DFT results

- hafnium niobium tungsten carbide (Hf2Nb2WC5) (space group R3m, #160): DFT-PBEsol (remark: without LO-TO splitting) top optical phonon 682 cm-1
- intermetallic CuAu2Sn4 (space group R-3m, #166): DFT-r2SCAN density 9.751 g/cm³, mean distance to the nearest neighbour 2.712 Å, lattice constant a 4.464 Å, lattice constant c 27.60 Å, mean distance from the Cu site to its 8 nearest neighbours 2.758 Å
- hafnium cobalt phosphide (Hf4CoP) (space group P4/mcc, #124), uniaxial [001] strain of -2.25%: DFT-PBEsol density of states within about 0.4 eV of the Fermi level 0.931 states/eV per atom, uniaxial stress, positive in tension -4.179 GPa
- scandium lead tantalum oxide (ScPb2TaO6) (space group P4/mmm, #123), at a pressure of 8 GPa: DFT-HSE06 calculated smallest direct gap 3.064 eV
- manganese iron germanide (MnFe2Ge3) (space group Cmmm, #65): DFT-PBEsol (remark: without LO-TO splitting) top optical phonon 336 cm-1
- Al2B3As3Sb2 (space group Imm2): DFT (LDA) density of states within about 0.2 eV of the Fermi level 0.073 states/eV per atom
- scandium gold telluride (ScAuTe2) (space group R-3m, #166): r²SCAN+SOC energy of formation -0.65 eV/atom
- magnesium lanthanum nickel antimonide (MgLaNi2Sb2) (space group P-3m1, #164): DFT-PBEsol density of states within about 0.2 eV of the Fermi level 0.514 states/eV per atom
- cadmium mercury magnesium selenide (CdHg3MgSe5) (space group Imm2, #44), at a pressure of 1.5 GPa: B3LYP calculated band gap 1.01 eV
- MnFe2PtNi2 (space group P4mm): DFT (LDA) (remark: doubtful) net moment 0.00 μB/atom
- magnesium gallium sulfide (Mg2Ga2S5) (space group P-3m1, #164), +2% (0001) biaxial strain: r²SCAN+D3(BJ) volume 20.3 Å³/atom
- As1 Sb1 (space group P63/mmc, #194): HSE06+D3(BJ) (remark: doubtful: it includes the strain energy of another functional's geometry) energy of formation 0.16 eV/atom
- tin bromide (SnBr2) (space group P42/mnm, #136): DFT (LDA) (remark: doubtful: it includes the strain energy of another functional's geometry) energy of formation -0.99 eV/atom; vs experiment: SnBr2 (Pnma): formation enthalpy = -63.6 kcal/mol (single crystal, 298 K)
- zircon LuVO4, uniaxial [110] strain of -1%: DFT-r2SCAN volume 12.8 Å³/atom; vs experiment: unstrained LuVO4 (I41/amd): volume = 12.80 Å³/atom (298 K, diffraction)
- potassium gold phosphide (KAu2P) (space group I-42d, #122): DFT-HSE06 (remark: doubtful) calculated band gap 1.47 eV
- Ga7As6Sb (space group R3m), +3% biaxial strain in the (0001) plane: DFT-r2SCAN lattice constant a 4.178 Å, lattice constant c 68.72 Å, density 5.080 g/cm³, mean distance to the nearest neighbour 2.473 Å, shortest distance from As to its first shell of neighbours 2.451 Å, longest distance from As to its first shell of neighbours 2.529 Å
- strontium magnesium selenide (Sr2MgSe3) (space group P-3m1, #164), at the lattice parameters of Sr2MgS3: PET-OMAD-S (machine-learned potential) shear modulus (Hill average) 36.22 GPa, Young's modulus (Hill average) 94.83 GPa, elastic constant C11 123.0 GPa, elastic constant C12 51.96 GPa, elastic constant C13 69.35 GPa, elastic constant C33 119.2 GPa
- Mg6Te5Se (space group C2/m), -2.4% uniaxial strain along [010]: WC (remark: doubtful) mean electron mass 0.21 m_e
- TiAg (space group Pm-3m): DFT-HSE06 volume 17.7 Å³/atom; vs experiment: TiAg (P4/mmm): volume = 17.17 Å³/atom (diffraction)
- niobium zinc iodide (NbZnI4) (space group C2/m, #12), at the lattice parameters of NbCdI4: BEEF-vdW density of states within about 0.2 eV of the Fermi level 0.785 states/eV per atom
- intermetallic Fe5Mn3 (space group I4/mmm, #139): MACE-MPA-0 (machine-learned potential) lowest optical phonon at the zone centre (negative if imaginary) 136.7 cm⁻¹
- rubidium potassium cadmium oxide (RbKCdO2) (space group I4mm, #107), -3% (001) biaxial strain: DFT-PBEsol volume 21.7 Å³/atom
- Nb4VRu5 (space group P4/mmm): RPA@r²SCAN energy of formation -0.22 eV/atom
- S6 Se2 V1 W3 (space group P3m1, #156): DFT (LDA) net moment 0.06 μB/atom
- intermetallic Mg2PdAl (space group P4/mmm, #123): DFT (LDA) (remark: doubtful: it includes the strain energy of another functional's geometry) energy of formation -0.39 eV/atom
- manganese germanide (Mn3Ge) (space group Pm-3m, #221), 120° spin structure: DFT-PBEsol lattice constant a 3.643 Å, density 8.158 g/cm³, mean distance to the nearest neighbour 2.576 Å
- RuCo2AlC (space group P4/mmm): DFT-PBEsol lattice constant a 3.705 Å, lattice constant c 3.954 Å, density 7.890 g/cm³, mean distance to the nearest neighbour 2.031 Å
- KBaSrO6At (space group F-43m): DFT-r2SCAN (remark: doubtful) hole mass (harmonic mean over directions) 2.101 m_e
- Pb5 S2 Se1 Te2 (space group I4mm, #107): PET-OMAD-S (machine-learned potential) volume 29.7 Å³/atom
- strontium nickel oxide (Sr2Ni3O8) (space group C2/m, #12): PET-OMat-S+D3(BJ) (machine-learned potential) (remark: without LO-TO splitting) top optical phonon 638 cm-1
- tetragonal CaTiO3, uniaxial [110] strain of +0.75%: DFT-PBEsol energy relative to the unstrained cell 0.526 meV/atom, uniaxial stress, positive in tension 2.105 GPa
- intermetallic HfPt3 (space group Pm-3m, #221), at the lattice parameters of CrPt3: MACE-MPA-0 (machine-learned potential) bulk modulus 362 GPa